First-principles data

| Crystal | Symmetry | System | Theory | Remark | Result | experimental value |
|---|---|---|---|---|---|---|
| La3RhS2 | I4/mmm, No. 139 | - | HSE06 | without LO-TO splitting | ω_max(Γ) 228 cm-1 | - |
| inverse Heusler Fe2CoGe | - | +2% biaxial strain parallel to (110), zero out-of-plane strain | MS-B86bl | - | density of states N(E) averaged over approximately E_F ± 0.2 eV 0.517 states/eV per atom; average Fermi velocity 3.584 10⁵ m/s; spin polarization near E_F 14.43 %; largest atomic spin magnetic moment 2.725 μB | - |
| Zr5Cu2Al | I4/mmm | - | r²SCAN | - | mean atomic volume 19.1 Å³/atom | - |
| CaMnPH | P63mc | - | HSE06 | not the ground state | computed band-gap energy 0.00 eV | - |
| SnGeSi4N8 | I-4 | - | GFN1-xTB (tight binding) | without LO-TO splitting | ω_max(Γ) 881 cm-1 | - |
| RhCu3Al3 | R3m, No. 160 | - | GGA-PBEsol | - | density of states N(E) averaged over approximately E_F ± 0.2 eV 0.400 states/eV per atom | - |
| Y2NbCu6 | P6/mmm, No. 191 | - | HSE06 | - | density of states N(E) averaged over approximately E_F ± 0.2 eV 0.527 states/eV per atom | - |
| TaNb10 | C2/m, No. 12 | - | PET-OMat-S (machine-learned potential) | - | formation energy per atom 0.00 eV per atom | - |
| Ba2Au3 | R-3m, No. 166 | - | vdW-DF | doubtful: it includes the strain energy of another functional's geometry | formation energy per atom -0.83 eV per atom | - |
| TiMo2Al2 | P4/mbm | - | SevenNet-l3i5 (machine-learned potential) | doubtful: it relaxed to a cell whose proportions differ from the given one's by over 8% | G_Hill 83.45 GPa; Hill-averaged Young's modulus 215.4 GPa; elastic stiffness constant C11 260.0 GPa; elastic stiffness constant C12 120.4 GPa; elastic stiffness constant C13 136.9 GPa; elastic stiffness constant C33 234.3 GPa | - |
| Bi2Te3-type diindium tritelluride | R-3m, No. 166 | +6.75% [1-100]/[11-20] shear strain | TM | - | density of states N(E) averaged over approximately E_F ± 0.2 eV 0.292 states/eV per atom | - |
| Ga2PSb | P3m1, No. 156 | - | PET-MAD-S 1.6 (machine-learned potential) | - | mean atomic volume 24.4 Å³/atom | - |
| RuO4 (ruthenium(VIII) oxide) | C2/c, No. 15 | - | r²SCAN+D3(BJ) | doubtful | avg. NN distance r_NN 1.688 Å | - |
| InGaAsSb | P3m1, No. 156 | - | LDA | - | mean atomic volume 27.6 Å³/atom | - |
| CrGa2 | P6/mmm, No. 191 | - | LDA | doubtful: it relaxed to a cell whose proportions differ from the given one's by over 8% | bulk elastic modulus 161 GPa | - |
| ScGe2SbTe5 | P3m1, No. 156 | (0001)-plane biaxial strain: +1% | r²SCAN+rVV10 | - | lattice constant a 4.247 Å; unit-cell edge length c 16.96 Å; theoretical density 5.957 g cm⁻³; avg. NN distance r_NN 2.933 Å; minimum first-shell distance around Sc 2.886 Å; longest center-to-vertex distance in the Sc coordination polyhedron 3.039 Å | - |
| Ni2AgSn | Ama2, No. 40 | external pressure of 4 GPa | r²SCAN | - | longest center-to-vertex distance in the Sn coordination polyhedron 2.842 Å; relative change in volume ΔV/V_0 -2.573 % | - |
| ZrSnPtSe6 | P3m1, No. 156 | (0001)-plane biaxial strain: +2% | HSE06+D3 | - | lattice constant a 3.832 Å; unit-cell edge length c 17.66 Å; theoretical density 6.500 g cm⁻³; avg. NN distance r_NN 2.642 Å; minimum first-shell distance around Se 2.526 Å; longest center-to-vertex distance in the Se coordination polyhedron 2.705 Å | - |
| Ir2Co2PdAl5 | C2/m, No. 12 | - | GGA-PBEsol | - | net magnetization 0.12 Bohr magnetons per atom | - |
| Sr2Ta2O7 (strontium pyrotantalate) | C2/m, No. 12 | - | SevenNet-0 (machine-learned potential) | - | bulk elastic modulus 80 GPa | - |
| P (elemental phosphorus) | Pa-3, No. 205 | - | r²SCAN+rVV10 | - | median ħω of optical transitions 3.930 eV | - |
| moganite (silicon dioxide) | - | uniaxial strain ∥ [100]: +1.5% | GGA-PBEsol | - | strain energy per atom 0.318 meV atom⁻¹; axial stress under uniaxial loading (tensile positive) 0.981 GPa | - |
| Hf10Ga6N | P-31m, No. 162 | +2.25% [11-20]/[1-100] shear strain | r²SCAN | - | avg. NN distance r_NN 2.565 Å; minimum first-shell distance around Ga 2.717 Å; longest center-to-vertex distance in the Ga coordination polyhedron 3.483 Å | - |
| Y2ScGaN4 | C2/m, No. 12 | - | GGA-PBEsol | - | effective mass of electrons 0.27 m_e | - |
| Rh2NiCuAl4 | Amm2, No. 38 | external pressure of 10 GPa | r²SCAN | - | mean atomic volume 12.2 Å³/atom | - |
| NaAgI6 | P-1, No. 2 | (001)-plane biaxial strain: -0.75% | MS-PBEl | doubtful | hole effective mass m_h* harmonically averaged over directions 0.988 m_e | - |
| Hf4Ru5In | P4/mmm, No. 123 | - | MACE-MPA-0 (machine-learned potential) | - | G_Hill 94.43 GPa; Hill-averaged Young's modulus 242.5 GPa; elastic stiffness constant C11 346.9 GPa; elastic stiffness constant C12 120.3 GPa; elastic stiffness constant C13 108.6 GPa; elastic stiffness constant C33 318.4 GPa | - |
| CoPt3Al2 | P4mm | on the lattice of CoNi3Al2 | r²SCAN | doubtful | net magnetization 0.19 Bohr magnetons per atom | - |
| C6H9NO4S | P2_1/c, No. 14 | external pressure of 2 GPa | HSE06+D3 | - | mean atomic volume 8.8 Å³/atom | C6H9NO4S (P21/c) at ambient pressure: volume = 9.61 Å³/atom (163 K, diffraction) |
| Cr2Rh3 | I4/mmm, No. 139 | - | LDA | - | computed band-gap energy 0.00 eV | - |
| Na2SeS | P6_3mc, No. 186 | (10-10)-plane biaxial strain: -0.8% | LDA | - | effective mass of electrons 0.33 m_e | - |
| C23H11F5O2S2 | P-1, No. 2 | external pressure of 0.5 GPa | rVV10 | without LO-TO splitting | ω_max(Γ) 3188 cm-1 | - |